{"compound": "AgW4Ta3", "space_group": "Pm, no. 6", "system": "under 10 GPa", "method": "EAM (force field)", "V/N [A^3/atom]": 16.3}
{"compound": "W5Ge4Si6", "space_group": "Cm", "system": "+2% biaxial strain in the (001) plane", "method": "GGA-PBEsol", "cell parameter a [angstrom]": 12.83, "lattice constant b [angstrom]": 3.310, "cell parameter along the c axis [angstrom]": 10.19, "calculated density [g/cc]": 10.58, "mean NN distance [angstrom]": 2.618, "shortest Ge–neighbor distance in the first coordination shell [angstrom]": 2.612}
{"compound": "ZrSiGe2", "space_group": "P3m1, no. 156", "method": "DFT-LDA", "density of states at the Fermi level [states/eV per atom]": 0.300, "avg. Fermi velocity vF [10⁵ m/s]": 1.912}
{"compound": "Ni3PdCo3Fe", "space_group": "P-4m2, no. 115", "method": "EAM (force field)", "remark": "without LO-TO splitting", "highest optical phonon frequency at Γ [cm⁻¹]": 299}
{"compound": "ZnHgSSe", "space_group": "P3m1, no. 156", "method": "PBE+D3(BJ)", "calculated bandgap [eV]": 0.00}
{"compound": "Sn2OS", "space_group": "P-4m2, no. 115", "system": "with the lattice vectors of Pb2OS", "method": "rev-vdW-DF2", "remark": "doubtful: the gap is so narrow that the bands may be crossed or inverted", "calculated direct gap Eg,dir [eV]": 0.337}
{"compound": "Heusler SnNi2Li", "method": "GGA-PBEsol", "N(E) within ~0.2 eV of EF [states/eV per atom]": 0.611, "avg. Fermi velocity vF [10⁵ m/s]": 5.323, "shear modulus (VRH average) [GPa]": 29.36, "Hill-averaged Young's modulus [GPa]": 81.73, "second-order elastic constant C11 [GPa]": 131.1, "second-order elastic constant C12 [GPa]": 122.9}
{"compound": "VCr4N5", "space_group": "R-3m, no. 166", "method": "TPSS", "remark": "doubtful", "net magnetic moment μ [μB per atom]": 0.92}
{"compound": "HgCd2S3", "space_group": "Imm2, no. 44", "method": "MACE-MPA-0+D3(BJ) (machine-learned potential)", "remark": "without LO-TO splitting", "highest optical phonon frequency at Γ [cm⁻¹]": 277}
{"compound": "Se", "space_group": "C2/m", "system": "at 4.5 GPa", "method": "GGA-PBEsol", "V/N [A^3/atom]": 20.6, "measured": "Se (P21/c) at ambient pressure: volume = 30.28 Å³/atom (diffraction)"}
{"compound": "RuFe", "space_group": "P4/mmm, no. 123", "system": "ε_[100] = -0.5%, uniaxial", "method": "SevenNet-l3i5 (machine-learned potential)", "strain energy [meV/atom]": 0.196, "axial stress under uniaxial loading (tensile positive) [GPa]": -1.053}
{"compound": "cuprite-type Ag2O", "method": "rSCAN", "calculated bandgap [eV]": 0.24, "measured": "band gap = 1.2 eV (approximate value)"}
{"compound": "RuCuAl2", "space_group": "Cmmm", "method": "PET-MAD-S 1.6 (machine-learned potential)", "heat of formation [eV per atom]": -0.60}
{"compound": "AlGa3P4", "space_group": "R3m, no. 160", "system": "under 3 GPa", "method": "r2SCAN+rVV10", "calculated direct gap Eg,dir [eV]": 2.129}
{"compound": "NbTi3Si4", "space_group": "Pm", "method": "PET-OMAD-S (machine-learned potential)", "minimum optical phonon frequency ω_min at the Γ point (imaginary modes negative) [cm⁻¹]": 160.2}
{"compound": "TiHfGe2", "space_group": "Pmma, no. 51", "system": "(001) in-plane biaxial strain of +3.6%", "method": "GGA-PBEsol", "N(E) within ~0.2 eV of EF [states/eV per atom]": 0.468, "half-trace of the in-plane stress tensor (compression negative) [GPa]": 5.394}